Task: estimate the PBEsol result for the (100) surface plane of VTiO4 in I-4m2, No. 119 (7.5 Å film).
Answer: total magnetic moment per atom 0.14 μ_B/atom

Q: What does PBE give for the (11-20) surface of NaCrSe2 in R-3m (3.7 Å film)?
A: The total magnetic moment per atom is 0.75 μ_B/atom.

Q: What does r2SCAN give for a 2D sheet of ReNa2Br6?
A: The total magnetic moment per atom is 0.33 μ_B/atom.

Task: estimate the PBEsol result for the (111) surface plane of L12 Zn3Mn in Pm-3m, No. 221 (8.8 Å film) (remark: not the ground state).
Answer: total magnetic moment per atom 0.87 μ_B/atom

Measurements on Fe0.5Ni0.5 (alloy, Fm-3m) find a saturation moment per atom of 1.65 μB (magnetisation).
Task: estimate the r2SCAN+rVV10 result for tetrataenite (FeNi).
Answer: total magnetic moment per atom 1.76 μ_B/atom

Task: estimate the PBEsol result for the (111) surface plane of Mn3Ge in Pm-3m, No. 221 (6.2 Å film).
Answer: total magnetic moment per atom 1.31 μ_B/atom

Q: What does PBEsol give for VTi3O8 in Cm, No. 8?
A: The total magnetic moment per atom is 0.08 μ_B/atom.

Q: What does PBEsol give for pyrochlore Zr2Nd2O7?
A: The total magnetic moment per atom is 0.55 μ_B/atom.

Task: estimate the PBEsol result for InCuRuCr in P4mm, No. 99 (remark: not the ground state).
Answer: total magnetic moment per atom 0.82 μ_B/atom

Experiment gives Ni0.75Pd0.25 (alloy, Fm-3m) a saturation moment per atom of 0.59 μB.
Q: What does LDA give for Ni3Pd in Pmmn, No. 59?
A: The total magnetic moment per atom is 0.56 μ_B/atom.

Task: estimate the PBE result for a 2D sheet of 1T-CrTe2 in P-3m1, No. 164 (3 layers).
Answer: total magnetic moment per atom 0.82 μ_B/atom

Task: estimate the r2SCAN result for NiPtCoFe3 in Amm2, No. 38.
Answer: total magnetic moment per atom 1.93 μ_B/atom

Task: estimate the r2SCAN result for the (11-20) surface plane of CuAgCo in P3m1, No. 156 (6.6 Å film) (remark: not the ground state).
Answer: total magnetic moment per atom 0.65 μ_B/atom

Task: estimate the HSE06 result for MnZrBa2O6 in P4/mmm, No. 123 (remark: not the ground state).
Answer: total magnetic moment per atom 0.30 μ_B/atom

Q: What does PBEsol give for the (110) surface of Co in Fm-3m (6.1 Å film)?
A: The total magnetic moment per atom is 1.75 μ_B/atom.

Task: estimate the PBEsol result for the (11-20) surface plane of FeSe in P63/mmc, No. 194 (5.6 Å film).
Answer: total magnetic moment per atom 0.78 μ_B/atom

Q: What does PBEsol give for the (010) surface plane of FeCo in Cmmm, No. 65 (12.0 Å film)?
A: The total magnetic moment per atom is 2.20 μ_B/atom.

Q: What does PBEsol give for the (001) surface of Fe in Fm-3m (6.8 Å film) (remark: doubtful)?
A: The total magnetic moment per atom is 2.47 μ_B/atom.

Task: estimate the WC result for a 2D sheet of GeCrTe3 in R-3, No. 148 (2 layers).
Answer: total magnetic moment per atom 0.60 μ_B/atom

Task: estimate the RPBE result for the (110) surface plane of MgCuFeMo in P4mm, No. 99 (3.7 Å film).
Answer: total magnetic moment per atom 0.66 μ_B/atom

Q: What does PBEsol give for the (100) surface plane of güggenite (Cu2MgO3) (8.1 Å film)?
A: The total magnetic moment per atom is 0.00 μ_B/atom.

Q: What does r2SCAN give for the (001) surface plane of Ir2Co in C2/c, No. 15 (8.6 Å film) (remark: doubtful)?
A: The total magnetic moment per atom is 0.67 μ_B/atom.

Q: What does PBEsol give for AlNiCo2 in I4/mmm, No. 139?
A: The total magnetic moment per atom is 0.69 μ_B/atom.

Q: What does PBEsol give for the (0001) surface of Co2Ni in P-3m1 (12.0 Å film)?
A: The total magnetic moment per atom is 1.33 μ_B/atom.